DFT results

At the DFT (PBE) level, orthorhombic Ba₂PtAu (Amm2) shows an enthalpy of formation of -0.76 eV per atom.

At the r2SCAN meta-GGA level, monoclinic SmNiBi₂ (P2₁/m) shows a ρ_calc of 10.50 g cm⁻³, a decomposition energy (negative if stable) of 38 meV atom⁻¹ and a D(EF) of 0.62 per eV per atom.

According to VASP (PBE+U), the Pt(100)/MgO/NiO heterostructure at a strain of +1.5% has a work function of 4.13 eV, an E_order of 56.4 meV and a work per unit area to separate the interface into two free surfaces of 0.662 J/m^2.

According to r2SCAN meta-GGA, the (10-17) surface of TlBiTe2 (R-3m) has a surface energy of 0.22 J/m^2.

According to r2SCAN meta-GGA, Cs2LiAl3F12 (R-3m) has an enthalpy of formation of -3.68 eV per atom.

At the golden rule with model ε(q) on k·p from HSE with spin-orbit coupling, exact exchange interpolated by composition level, the InAs structure under an imposed strain of +0.8% shows a log₁₀ of the direct e-e-h Auger–Meitner coefficient Cn of -26.54 cm⁶/s and a common logarithm of the Auger coefficient for the direct ehh process of -27.64 cm⁶/s.

At the r2SCAN meta-GGA level, K2YInO4 (P2/m) shows an Eb (hydrogenic donor) of 52.14 meV, an aB* of a hydrogen-like donor of 11.9 Å and an ε_static (point-charge screening) of 11.6.

At the HSE06+D3 level, monoclinic Hg₂P₂Se₆ (C2/c) shows a magnetic moment of 0.00 Bohr magnetons per atom.

At the r2SCAN meta-GGA level, EuCu (Pm-3m) shows a magnetic moment of 3.68 Bohr magnetons per atom.

At the DFT code (LDA) level, TaC on 1.2 nm HfO2 and 0.4 nm SiO2, cap plane with 1 Sc and 1 Ta, oxygen plane with 3 C shows a threshold gate voltage of 0.709 V, a channel charge density of 0.566 10¹²/cm², an effective work function (EWF) of 4.89 eV and a work per unit area to separate the interface into two free surfaces of 8.94 J/m^2.

At the DD-r2SCANH with spin-orbit coupling level, monoclinic TlPb₂O₂Br₃ (C2/m) shows a theoretical energy band gap of 2.96 eV.

At the HSE06 hybrid DFT level, monoclinic PdSnF₈ (C2/m) shows a theoretical min. direct gap of 2.95 eV.

At the r2SCAN, with faces that PET-OMat relaxed and DFT didn't level, lanarkite (Pb₂O(SO₄)) shows a nanoparticle formation energy at a size of 5 nm, from slabs relaxed only with a machine-learned interatomic potential of -1.493 eV per atom.

At the r2SCAN+rVV10 level, orthorhombic CaAu₂ (Imma) shows a magnetic moment of 0.00 Bohr magnetons per atom.

According to VASP (PBE, k-mesh), OV⁰ in 3C-SiC at (+2, +2, −1)% strain has a ZPL of 0.8962 eV and a Huang–Rhys S factor of 0.915.

At the r2SCAN meta-GGA level, cubic TmCuPb (F4̄3m) shows a mean atomic volume of 22.4 Å3/atom.

At the r2SCAN meta-GGA level, monoclinic Li₂SrCaN₂ (P2₁/m) (species: Li) shows an energy required to release solid lithium of 0.47 eV per Li atom and a first-step mass loss due to Li release of 4.1 %.

According to r2SCAN meta-GGA, trigonal Sc₂O₂Se (P3̄m1) has a magnetic moment of 0.00 Bohr magnetons per atom.

According to DFT (PBE), orthorhombic WP has an enthalpy of formation of -0.39 eV per atom.

At the HSE06 hybrid DFT level, half-Heusler LiMgP (F4̄3m) shows a theoretical energy band gap of 2.15 eV. In the lab, it shows a band gap of 2.43 eV (optical).

At the r2SCAN meta-GGA level, Ta₂GaC MAX phase (P6₃/mmc) shows a magnetic moment of 0.00 Bohr magnetons per atom.

At the r2SCAN with independent particles and HSE06's gap, where absorption reaches 1 per μm level, Ca3BN3 (P4/mmm) (gap: HSE06, wavelength: 589, thickness: 500) (remark: 0.92 eV above the gap) shows an absorption onset (α = 1 μm⁻¹) of 2.25 eV.

At the HSE06 hybrid DFT level, alpha-SrCN₂ shows a theoretical min. direct gap of 5.56 eV.

According to r2SCAN meta-GGA, interstitial H in tetragonal Lu₂CoGa₈ (P4/mmm) has a binding energy Eb of one inserted H atom of -0.69 eV, a relaxation volume of one H interstitial of 3.9 Å³ and a net spin moment change of the simulation cell after inserting one hydrogen atom of 0.00 μ_B.

According to G0W0 from r2SCAN, orthorhombic BaI₂·H₂O (Pnma) (start: r²SCAN) has a G0W0-corrected r2SCAN minimum direct band gap of 6.07 eV and a r2SCAN-based G0W0 direct–fundamental gap difference of 0.00 eV.

At the r2SCAN+rVV10 level, hexagonal SrPdAs (P6₃/mmc) shows an enthalpy of formation of -1.07 eV per atom.

According to r2SCAN+rVV10, cubic Ag₃VTe₄ (P4̄3m) has a mean atomic volume of 31.5 Å3/atom.

According to r2SCAN+rVV10, tetragonal BaLaRh₂Si₂ (P4mm) has a mean atomic volume of 25.1 Å3/atom.

At the r2SCAN meta-GGA level, monoclinic Zn₂ScNbN₄ (Pm) shows a mean atomic volume of 11.6 Å3/atom.

According to our DFT code (PBEsol), defect configuration 202725 of monolayer MoS₂, formed by introducing 2 oxygen and 1 hydrogen atoms and removing 1 molybdenum has a ΔE vs. initial structure of -4.38 eV.

At the r2SCAN meta-GGA level, interstitial He in hexagonal Ti₃Nb₂Sn₃ (P6₃/mcm) shows a binding energy Eb of one inserted He atom of -1.45 eV, a relaxation volume of one He interstitial of 6.9 Å³ and a net spin moment change of the simulation cell after inserting one helium atom of 3.54 μ_B.

According to r2SCAN+rVV10, the (110) surface of NbRuBi (F-43m) has an ionization potential (IP) of 4.19 eV.